Experiment gives PbTiO3 (P4mm) a volume of 12.63 Å³/atom (diffraction). With DFT-r2SCAN, we obtain for cubic PbTiO3 (Pm-3m) a mean atomic volume of 12 Å³/atom. Calculations on MgZr (R-3m) with DFT (LDA) yield a lowest optical-branch frequency at the BZ center (negative for an imaginary mode) of 110.0 cm^-1. With DFT-PBE, we obtain for AlPt2 (I4/mmm) (remark: without LO-TO splitting) a highest phonon wavenumber at q = 0 (without LO–TO splitting) of 337 cm^-1. With DFT-PBEsol, we obtain for Ta2NbVC3 (R3m) a density of states within about 0.2 eV of the Fermi energy of 0.436 states/eV per atom. In experiments on YOF (R-3m), the band gap is 7.2 eV (powder). With GW (G0W0@PBE), we obtain for tetragonal YOF (P4/nmm) a calculated band gap Eg of 6.8 eV. With DFT-r2SCAN, we obtain for CuInF4 (C2/m) (-2.4% biaxial strain in the (001) plane, other dimensions held) (remark: doubtful: the gap is so narrow that the bands may be crossed or inverted) a calculated band gap Eg of 0.1 eV. Calculations on NbMo3C2N2 (P3m1) (+3.6% biaxial strain in the (0001) plane, other dimensions held) with DFT-r2SCAN yield a density of states within about 0.2 eV of the Fermi energy of 0.303 states/eV per atom, a strain energy Es of 62.46 meV per atom and a mean biaxial stress (tension positive) of 24.11 GPa. Calculations on Li2CaGeO4 (I-42m) (-1.5% biaxial strain in the (001) plane) with PW91 yield a hole eff. mass (directional harmonic avg.) of 1.826 m_0, a strain energy Es of 2.077 meV per atom and a mean biaxial stress (tension positive) of -1.904 GPa. When unstrained MnSiN2 (Pna21) is measured, the band gap is 3.5 eV (powder, diffuse reflectance). With LAK, we obtain for MnSiN2 (Pna21) (+1% biaxial strain in the (010) plane, other dimensions held) a calculated band gap Eg of 2.9 eV. With DFT-PBEsol, we obtain for Ta5W5N12 (P321) a calculated band gap Eg of 0.0 eV. Calculations on InGa2N2Sb (Imm2) with DFT-PBEsol (remark: without LO-TO splitting) yield a highest phonon wavenumber at q = 0 (without LO–TO splitting) of 635 cm^-1. Measurements on unstrained MgH2O2 (brucite, P-3m1) find a highest zone-centre phonon of 3698 cm⁻¹ (A2u O-H stretch, IR-active). With rev-vdW-DF2, we obtain for brucite MgH2O2 (+6.75% shear strain between [0001] and [1-100]) (remark: doubtful; without LO-TO splitting) a highest phonon wavenumber at q = 0 (without LO–TO splitting) of 3620 cm^-1. Calculations on HfTiS4 (P-4m2) with DFT-PBEsol (remark: doubtful: the gap is so narrow that the bands may be inverted) yield a hole eff. mass (directional harmonic avg.) of 0.236 m_0. Calculations on NbMoRu6 (P4/mmm) (+3% biaxial strain in the (001) plane, other dimensions held) with DFT-r2SCAN yield a density of states within about 0.2 eV of the Fermi energy of 1.087 states/eV per atom, a strain energy Es of 48.78 meV per atom and a mean biaxial stress (tension positive) of 17.21 GPa. Calculations on In2TeSe (R3m) with PBE+D3(BJ) (remark: without LO-TO splitting) yield a highest phonon wavenumber at q = 0 (without LO–TO splitting) of 208 cm^-1. Calculations on L1₁-ordered PtCu with DFT-r2SCAN yield a mean atomic volume of 14 Å³/atom. Calculations on PbTiO2Te (Pmm2) with rev-vdW-DF2 yield a density of states within about 0.2 eV of the Fermi energy of 0.107 states/eV per atom. With PET-OMAD-S (machine-learned potential), we obtain for Ge4S7Se (R3m) a mean atomic volume of 19 Å³/atom. With DFT-PBE, we obtain for GaSc2AlB2N6 (Cm) (+1% uniaxial strain along [100]) a lattice parameter along the a axis of 10.71 angstrom, a cell length b of 2.975 angstrom, a unit-cell edge length c of 8.086 angstrom, a mass density of 3.826 g/cc, a mean nearest-neighbour distance of 1.737 angstrom and a d_min(Sc–first shell) of 2.029 angstrom. With WC, we obtain for Ti6BSi2 (P-62m) (+1.6% biaxial strain in the (0001) plane) a density of states within about 0.2 eV of the Fermi energy of 0.640 states/eV per atom. With MACE-MPA-0 (machine-learned potential), we obtain for Co2Ga (Cmmm) a mean atomic volume of 12 Å³/atom. With DFT-PBEsol, we obtain for CdZn6O7 (Imm2) (+2.4% biaxial strain in the (010) plane) a longest O–X distance (X = first-shell neighbor) of 2.193 angstrom and an out-of-plane strain ε⊥ for the (010) orientation of -2.356 %. Calculations on SnBi2Te4 (I-4m2) with DFT-PBEsol yield a mean atomic volume of 34 Å³/atom. When Al0.5In0.5N (alloy, wurtzite, P63mc) is measured, the optical gap is 2.56 eV (film, sputtered on sapphire, degenerate n-type 10^20-10^21 cm-3, Burstein-Moss shifted). With GW (G0W0@PBE), we obtain for InAlN2 (P3m1) a calculated band gap Eg of 1.7 eV. Calculations on Mg3SSeTe (P3m1) (+0.5% uniaxial strain along [11-20]) with HSE06@PBE yield a calculated Eg^dir of 2.153 eV. Calculations on ZrAg (Pm-3m) with DFT-PBEsol yield a ΔEf of 0.0 eV per atom. Experimentally, unstrained Ba2ZrTiO6 (alloy, Pm-3m) has a band gap of 3.3 eV (diffuse reflectance). With DFT-r2SCAN, we obtain for Ba2ZrTiO6 (P4/mmm) (+1.6% uniaxial strain along [110], other dimensions held) a calculated band gap Eg of 2.2 eV. With PBE+D3(BJ), we obtain for VSe2 (R3m) (on the lattice of NbSe2) a total magnetic moment per atom of 0.3 μB per atom. With MACE-MPA-0 (machine-learned potential), we obtain for MgCu2ZnO4 (Pm) a bulk modulus B of 123 GPa. With DFT-PBEsol, we obtain for MnFe2Co (Pmmm) (-2.25% uniaxial strain along [100]) a mean atomic volume of 11 Å³/atom. Calculations on B5NP4 (Cm) with PET-OMat-S (machine-learned potential) yield a bulk modulus B of 172 GPa. Calculations on CsSb2Se4 (P-1) (+1% biaxial strain in the (001) plane) with DFT-PBEsol yield a hole eff. mass (directional harmonic avg.) of 0.593 m_0, a strain energy Es of 0.650 meV per atom and a mean biaxial stress (tension positive) of 0.367 GPa.